Calculated properties

Task: estimate the PBE result for TaVN2 [P-6].
Answer: heat of formation -1.0 eV/atom

Task: estimate the r2SCAN result for PbAl [R-3m].
Answer: electronic density of states near the Fermi level (within about 0.2 eV) 0.451 states/eV per atom and mean Fermi speed 13.12 10⁵ m/s

Q: What does HSE06 give for manganese disulfide [Pnnm]?
A: The total magnetic moment per atom is 0.0 μ_B/atom.

Task: estimate the SevenNet-l3i5 (machine-learned potential) result for ScSi2TaO8 [I-4m2].
Answer: polycrystalline shear modulus in the Voigt-Reuss-Hill approximation 99.92 GPa, E_VRH 261.8 GPa, elastic constant C11 402.2 GPa, elastic constant C12 98.60 GPa, elastic constant C13 153.4 GPa and elastic constant C33 472.6 GPa

Task: estimate the Stillinger-Weber (force field) result for ordered Cd0.5Hg0.5S [F-43m].
Answer: V/N 25 A^3/atom

Q: What does PBEsol give for Mg3GaAs [Pm-3m]?
A: The bulk modulus is 39 GPa.

Q: What does PBEsol give for InGa2P3 [P3m1]?
A: The bulk modulus is 77 GPa.

Q: What does PBEsol give for TiSi2O6 [C222] (at 12 GPa) (remark: doubtful)?
A: The hole conductivity effective mass (directional harmonic mean) is 2.198 m_0.

Q: What does PBE+D3(BJ) give for HfMoS4 [Pm] (+1% biaxial strain in the (001) plane)?
A: The distance from Hf to its farthest first-shell neighbor is 2.580 Å and the strain component in the direction normal to (001) is -0.517 %.

Q: What does SCAN give for B2 ruthenium aluminide?
A: The electronic density of states near the Fermi level (within about 0.2 eV) is 0.749 states/eV per atom and the mean Fermi speed is 5.905 10⁵ m/s.

Q: What does MACE-MPA-0 (machine-learned potential) give for lithium niobate [P4mm] (+3.38% shear strain between [001] and [110]) (remark: without LO-TO splitting)?
A: The highest optical phonon frequency at Γ is 740 cm^-1.
Experimentally, unstrained LiNbO3 (R-3) has a highest zone-centre phonon of 738 cm⁻¹ (powder, Raman scattering).

Q: What does r2SCAN give for a sheet of HfSeTe?
A: The E_vac − E_VBM is 5.0 eV.

Q: What does revPBE give for FeCo2Mn [P4mm] (remark: doubtful)?
A: The total magnetic moment per atom is 0.8 μ_B/atom.

Q: What does PBEsol give for Ag [Fm-3m]?
A: The bulk modulus is 119 GPa.
In the lab, it shows a bulk modulus of 100 GPa (fcc).

Q: What does rSCAN give for zinc-blende Si0.5Sn0.5 (-1% uniaxial strain along [111])?
A: The electron effective mass is 0.14 m_0.

Q: What does PBE give for hexagonal close-packed zinc?
A: The electronic density of states near the Fermi level (within about 0.2 eV) is 0.280 states/eV per atom, the mean Fermi speed is 11.59 10⁵ m/s, the free-carrier plasma energy averaged over all directions is 9.375 eV, the Drude plasma frequency for light polarized in the basal plane is 8.553 eV, the c-axis Drude plasma frequency is 10.83 eV and the direction-averaged ρλ is 7.819 10⁻¹⁶ Ω m².
When Zn (P63/mmc) is measured, the plasma energy is 10.01 eV and the plasma energy is 10 eV.

Task: estimate the MACE-MPA-0 (machine-learned potential) result for La2CdS4 [Fd-3m].
Answer: polycrystalline shear modulus in the Voigt-Reuss-Hill approximation 15.88 GPa, E_VRH 43.27 GPa, elastic constant C11 68.82 GPa, elastic constant C12 44.09 GPa, elastic constant C44 18.78 GPa and Poisson's ratio νH in the Hill approximation 0.362

Q: What does LAK give for a 2D slab of GeSb2Se2Te2 (+2.25% uniaxial strain along a shortest lattice vector) (remark: doubtful)?
A: The E_vac − E_VBM is 5.7 eV.

Q: What does LDA give for alpha-calcium fluoride (+0.5% biaxial strain in the (111) plane)?
A: The hole conductivity effective mass (directional harmonic mean) is 1.808 m_0, the elastic strain energy is 0.272 meV atom⁻¹ and the mean in-plane stress σ∥ (positive = tensile) is 0.763 GPa.

Q: What does PBE give for ordered PbZr0.5Ti0.5O3 [I4mm] (+0.5% uniaxial strain along [001])?
A: The average transverse strain is -0.113 %.

Q: What does SevenNet-l3i5 (machine-learned potential) give for KIn2Cl3 [Immm]?
A: The lowest optical-branch frequency at the BZ center (negative for an imaginary mode) is -56.69 cm^-1.

Q: What does PBE+D3(BJ) give for ordered Ga0.75In0.25As [P3m1] (remark: doubtful: it includes the strain energy of another functional's geometry)?
A: The heat of formation is -0.3 eV/atom.

Q: What does r2SCAN give for SrMnV3O10 [P-1]?
A: The largest atomic spin magnetic moment is 2.620 Bohr magnetons.

Q: What does PBE give for NbSnS3Se [P3m1]?
A: The electronic density of states near the Fermi level (within about 0.2 eV) is 0.417 states/eV per atom.